First-principles data

In the lab, PtFe (P4/mmm) shows a volume of 13.70 Å³/atom (diffraction). We ran SevenNet-0 (machine-learned potential) on PtFe [P-6m2] and found that its volume per atom is 14.1 Å^3/atom.
We ran mBJ on Sn2GeSiO8 [Cmm2] and found that its calculated energy gap is 3.07 eV.
We ran PBE on CdHgSe2 [P-4m2] (remark: doubtful) and found that its elastic stiffness c44 is 19.76 GPa, its ν (Hill average) is 0.363, its polycrystalline longitudinal sound velocity is 3.082 km/s, its isotropic aggregate VS is 1.429 km/s and its Debye temperature from elastic constants is 153.6 K.
When LiAuO [Fddd] (at 10 GPa) is calculated with r2SCAN, the volume per atom is 11.6 Å^3/atom.